Computed values

| Compound | Space group | System | Functional | Remark | Formation energy [eV per atom] | experiment |
|---|---|---|---|---|---|---|
| ScV3FeO8 | Cmc21 | - | PBE+U | - | -2.62 | - |
| MnFeCo2Ni4 | Pmm2, orthorhombic | - | GGA-PBEsol | - | -0.03 | - |
| CuGe2Sn3O6 | P4mm, tetragonal | - | rev-vdW-DF2 | - | -1.20 | - |
| Cd7Se2Te5 | R3m | - | r²SCAN | - | -0.60 | - |
| HfMoN2 | P-6m2, hexagonal | - | WC | doubtful: it includes the strain energy of another functional's geometry | -1.33 | - |
| HfZrNb2O8 | P422, tetragonal | - | GGA-PBE | - | -2.91 | - |
| Ge3Sn3N8 | R-3m, rhombohedral | - | GGA-PBE | doubtful: it includes the strain energy of another functional's geometry | 0.34 | - |
| HfNb3CN3 | Amm2, orthorhombic | - | rVV10 | doubtful: it includes the strain energy of another functional's geometry | -1.05 | - |
| D022 HfAl3 | - | - | PET-MAD-S 1.6 (machine-learned potential) | - | -0.42 | - |
| Ga3Al2As4Sb | R3m, rhombohedral | - | GGA-PBE | - | -0.34 | - |
| Eu2IrAl3 | P63/mmc | - | PBE+U | - | -0.52 | - |
| ScIn3Al2N6 | Cm, monoclinic | - | PET-OMAD-S (machine-learned potential) | - | -0.72 | - |
| WS3 | P-421m, tetragonal | - | r²SCAN | doubtful: it includes the strain energy of another functional's geometry | -0.31 | - |
| Ge2In2Te5 | P-3m1, trigonal | - | LDA | doubtful: it includes the strain energy of another functional's geometry | -0.15 | - |
| CdZn3S4 | Amm2, orthorhombic | - | PW91 | - | -0.69 | - |
| ThPt2 | Fd-3m, cubic | - | r²SCAN | - | -1.06 | - |
| Ga2PSb | P-4m2 | - | PBE+D4 | - | -0.19 | - |
| Sr4ZrO6 | R-3c | - | GGA-PBE | doubtful: it includes the strain energy of another functional's geometry | -2.90 | - |
| CsS2O6 | Fd-3m, cubic | - | MACE-MPA-0 (machine-learned potential) | - | -0.71 | - |
| Nb3Sn | Pm-3m | - | SCAN | - | -0.18 | NbSn0.3333 (alloy, Pm-3n): formation enthalpy -21.59 kJ/mol (298 K, Knudsen effusion mass spectrometry at high temperature) |
| SnSi3O8 | P3m1, trigonal | - | GGA-PBE | doubtful: it includes the strain energy of another functional's geometry | -2.25 | - |
| WMoO6 | P4/mmm, tetragonal | - | r²SCAN | - | -2.14 | - |
| Mg2ScNbO6 | Pmm2, orthorhombic | - | SevenNet-0 (machine-learned potential) | - | -2.63 | - |
| Na2Pb6BiSbO12 | R-3, rhombohedral | - | WC | doubtful: it includes the strain energy of another functional's geometry | -1.18 | - |
| CdPbSeTe | P3m1 | - | MACE-MPA-0+D3(BJ) (machine-learned potential) | - | -0.33 | - |
| Pb2BiNbO6 | Pmm2, orthorhombic | - | MACE-MPA-0 (machine-learned potential) | doubtful: it includes the strain energy of another functional's geometry | -1.76 | - |
| W2S3Se | P2/m, monoclinic | - | r2SCAN+D3(BJ) | - | -0.89 | - |
| Hf4CN2 | Cmme | - | PET-OMAD-S (machine-learned potential) | - | -1.45 | - |
| HfSnO4 | I41/a, tetragonal | - | GGA-PBE | doubtful: it includes the strain energy of another functional's geometry | -2.43 | - |
| HfTe2 | P-3m1, trigonal | - | LDA | doubtful: it includes the strain energy of another functional's geometry | -0.80 | - |
| MgHf2O5 | Cmcm, orthorhombic | - | GGA-PBEsol | doubtful | -3.43 | - |
| W2SSe3 | P-3m1, trigonal | P-3m1 configuration, 20% heteroatomic pairs | SCAN | doubtful: it includes the strain energy of another functional's geometry | -0.59 | - |